With GGA-PBEsol, we obtain for nickel monosilicide [Pmmn, No. 59] a cell length a of 2.945 Å, a length of lattice vector b of 3.281 Å, a c-axis length of 4.678 Å, a mass density of 6.376 g/cc, a mean nearest-neighbor separation of 2.334 Å and a minimum atomic pair distance r_min of 2.334 Å. When it is measured, a = 3.021 Å (synchrotron powder XRD, on the paper's own axes). When NiSi (orthorhombic, Pnma) is measured, the density is 5.92 g/cm³ (theoretical density).
Calculations on a boron atom occupying a carbon lattice site in Hf2CH [R-3m, No. 166] (1/7 substitution) with GGA-PBEsol yield a cell length a of 3.293 Å, a c-axis length of 15.40 Å, a mean dopant–neighbour distance over the 6 closest atoms of 2.288 Å and a relative change in volume per atom of 1.062 %.